{"formula": "YHBrI", "sg": "P6_3mc", "case": "+2% strain along the [0001] axis, no transverse cell relaxation", "xc": "r2SCAN+D3(BJ)", "remark": "without LO-TO splitting", "highest zone-center phonon frequency [cm⁻¹]": 1011}
{"formula": "CsZn4BiAs2 (cesium zinc bismuth arsenide)", "sg": "P4/mmm", "case": "-1% strain applied along the [001] axis", "xc": "DFT (PBEsol)", "remark": "without LO-TO splitting", "highest zone-center phonon frequency [cm⁻¹]": 206}
{"formula": "Na2CaCl4", "sg": "C2/m", "xc": "r2SCAN meta-GGA", "remark": "without LO-TO splitting", "highest zone-center phonon frequency [cm⁻¹]": 267}
{"formula": "Ti3TaGa2N2 (titanium tantalum gallium nitride)", "sg": "P3m1", "xc": "HSE06 hybrid DFT", "remark": "without LO-TO splitting", "highest zone-center phonon frequency [cm⁻¹]": 607}
{"formula": "BaAl2O4", "sg": "I41/a", "xc": "r2SCAN meta-GGA", "remark": "without LO-TO splitting", "highest zone-center phonon frequency [cm⁻¹]": 724}
{"formula": "magnesium orthogermanate (Mg2GeO4)", "sg": "Fd-3m", "xc": "r2SCAN meta-GGA", "remark": "without LO-TO splitting", "highest zone-center phonon frequency [cm⁻¹]": 771, "lab value": "highest zone-centre phonon = 777 cm⁻¹ (powder, Raman)"}
{"formula": "YAgPb2S4", "sg": "P2/m", "xc": "PET-OMat-S (machine-learned potential)", "remark": "without LO-TO splitting", "highest zone-center phonon frequency [cm⁻¹]": 269}
{"formula": "Mg-Y-Cu-Ga compound MgYCuGa", "sg": "F-43m", "xc": "DFT (PBEsol)", "remark": "without LO-TO splitting", "highest zone-center phonon frequency [cm⁻¹]": 231}
{"formula": "HgPb3Se3Te", "sg": "R3m", "case": "at 4 GPa", "xc": "GFN1-xTB (tight binding)", "remark": "without LO-TO splitting", "highest zone-center phonon frequency [cm⁻¹]": 163}
{"formula": "α-oxygen", "case": "under 6 GPa pressure", "xc": "HSE06+D3", "remark": "without LO-TO splitting", "highest zone-center phonon frequency [cm⁻¹]": 1756}
{"formula": "Ca3Tl3SeS2Cl3", "sg": "Cm", "case": "+2% strain along the [100] axis, no transverse cell relaxation", "xc": "r2SCAN+rVV10", "remark": "without LO-TO splitting", "highest zone-center phonon frequency [cm⁻¹]": 249}
{"formula": "InAlN2 (indium aluminum nitride)", "sg": "P-4m2", "case": "under 6 GPa pressure", "xc": "DFT (PBEsol)", "remark": "without LO-TO splitting", "highest zone-center phonon frequency [cm⁻¹]": 659}
{"formula": "MoSi2-type Au2Al", "case": "under biaxial strain of +1% in the (001) plane, other dimensions fixed", "xc": "r2SCAN meta-GGA", "remark": "without LO-TO splitting", "highest zone-center phonon frequency [cm⁻¹]": 176}
{"formula": "CuZn2GaTe4 (copper zinc gallium telluride)", "sg": "I-42m", "case": "+0.8% (100) biaxial strain", "xc": "DFT (PBEsol)", "remark": "without LO-TO splitting", "highest zone-center phonon frequency [cm⁻¹]": 198}
{"formula": "Rh2Cu3", "sg": "R-3m", "xc": "HSE06 hybrid DFT", "remark": "without LO-TO splitting", "highest zone-center phonon frequency [cm⁻¹]": 239}
{"formula": "CsNa2BiBr6 (cesium sodium bismuth bromide)", "sg": "R3", "case": "-1.2% (0001) biaxial strain", "xc": "DFT (PBEsol)", "remark": "without LO-TO splitting", "highest zone-center phonon frequency [cm⁻¹]": 171}
{"formula": "FeAlGe (iron aluminum germanide)", "sg": "P4/nmm", "case": "[110]–[001] shear strain: +4.5%", "xc": "DFT (PBEsol)", "remark": "without LO-TO splitting", "highest zone-center phonon frequency [cm⁻¹]": 358}
{"formula": "VMn3Ge2C2", "sg": "P3m1", "xc": "r2SCAN meta-GGA", "remark": "without LO-TO splitting", "highest zone-center phonon frequency [cm⁻¹]": 634}
{"formula": "palladium sulfate (PdSO4)", "sg": "C2/c", "xc": "PET-OMAD-S (machine-learned potential)", "remark": "without LO-TO splitting", "highest zone-center phonon frequency [cm⁻¹]": 1113}
{"formula": "V3MoS5Se3", "sg": "P3m1", "xc": "r2SCAN+D3(BJ)", "remark": "without LO-TO splitting", "highest zone-center phonon frequency [cm⁻¹]": 460}
{"formula": "SrMgPd2Zn2", "sg": "P-3m1", "xc": "HSE06 hybrid DFT", "remark": "without LO-TO splitting", "highest zone-center phonon frequency [cm⁻¹]": 238}
{"formula": "CdCuOS", "sg": "P4/nmm", "case": "-1.5% biaxial strain in the (100) plane", "xc": "r2SCAN meta-GGA", "remark": "without LO-TO splitting", "highest zone-center phonon frequency [cm⁻¹]": 611}
{"formula": "V-Rh compound VRh", "sg": "P2/m", "case": "under biaxial strain of +2% in the (001) plane, other dimensions fixed", "xc": "r2SCAN meta-GGA", "remark": "without LO-TO splitting", "highest zone-center phonon frequency [cm⁻¹]": 278}
{"formula": "Ba2SrW2O9 (barium strontium tungsten oxide)", "sg": "R-3m", "xc": "r2SCAN meta-GGA", "remark": "without LO-TO splitting", "highest zone-center phonon frequency [cm⁻¹]": 885}